{"formula": "K2Li2SeTe", "sg": "P4mm", "xc": "PBEsol", "atomic volume [Å³ per atom]": 26.4}
{"formula": "Zn4S2SeTe", "sg": "Pm", "case": "+1.6% uniaxial strain along [100]", "xc": "Stillinger-Weber (force field)", "atomic volume [Å³ per atom]": 23.1}
{"formula": "In2AlGaP2Sb2", "sg": "Cm", "case": "-0.8% biaxial strain in the (010) plane", "xc": "PBEsol", "atomic volume [Å³ per atom]": 26.5}
{"formula": "In4NP3", "sg": "R3m", "case": "+3% biaxial strain in the (0001) plane", "xc": "GFN1-xTB (tight binding)", "atomic volume [Å³ per atom]": 25.3}
{"formula": "B1 InN", "xc": "PBEsol", "atomic volume [Å³ per atom]": 12.6, "expt.": "InN (P63mc): volume 15.39 Å³/atom (diffraction)"}
{"formula": "Ta2MnRu", "sg": "Fm-3m", "xc": "HSE06", "atomic volume [Å³ per atom]": 14.9}
{"formula": "Ti2TaAl9", "sg": "Fmmm", "xc": "EAM (force field)", "remark": "doubtful: it relaxed to a cell whose proportions differ from the given one's by over 8%", "atomic volume [Å³ per atom]": 16.8}
{"formula": "Na3Sr3Zn3Bi2As", "sg": "Imm2", "xc": "PET-OMat-S (machine-learned potential)", "atomic volume [Å³ per atom]": 28.8}